First-principles data

Crystal  Symmetry  Case  measured  Method  Remark  Computed band gap Eg [eV]
CuPt-ordered AsIn2P  #160  +2% equibiaxial strain in (0001), other strain components zero  -  PBE  doubtful: the gap is so narrow that the bands may be crossed or inverted  0.02
Al3In2N6Y  #8  biaxially strained by +1% in the (001) plane  -  PBEsol  -  1.46
Ba2O6TiZr  #123  -  Ba2O6TiZr (alloy, Pm-3m): band gap = 3.3 eV (diffuse reflectance)  PBE  -  2.23
BiGaN3Y  #156  -  -  GW (G0W0 from PBE)  -  0.71
Mo3S6Se2Ta  #6  biaxially strained by +2% in the (001) plane  -  PBE+D3(BJ)  -  0.00
LaPd2Sb2  P4/nmm  -1% biaxial strain in the (100) plane  unstrained LaPd2Sb2 (CaBe2Ge2 type, P4/nmm): band gap = 0 eV (a metal, no gap)  PBEsol  -  0.00
CdBr2  -  sheet, -0.75% biaxial strain in its plane  -  HSE06  -  4.23
delta-GaSe  P63mc  -  GaSe (P63mc): band gap = 2.3 eV (film, 3 layers, 77 K, scanning tunnelling spectroscopy)  vdW-DF-C09  -  0.74
arsenopyrite (AsFeS)  -  biaxially strained by -2.25% in the (001) plane  unstrained AsFeS (P21/c): band gap = 0.78 eV  HSE06  doubtful: the k-points may have missed a band edge, or a crossing of bands  1.55
Al8O8Se3Te  #12  under 7.5 GPa  -  r2SCAN  -  0.55
O8TiZr3  #115  under 2 GPa  -  optB88-vdW  -  2.35
S4TaW  -  two-dimensional (2D) nanosheet, with the lattice vectors of TaWSe4  -  PBE  -  0.00
O5Ta2  #139  -  O5Ta2 (phase not stated): band gap = 4.2 eV (300 K)  r²SCAN+rVV10  -  2.08
high quartz (O2Si)  -  +1.6% equibiaxial strain in (11-20), other strain components zero  unstrained O2Si (phase not stated): band gap = 8.8 eV  revPBE  -  5.50
CdIn2O4  #227  with the lattice vectors of CdGa2O4  -  PBE0@PBE  -  3.91
Mg4GeSiO8  P3m1  -  -  PBEsol+D3  -  3.90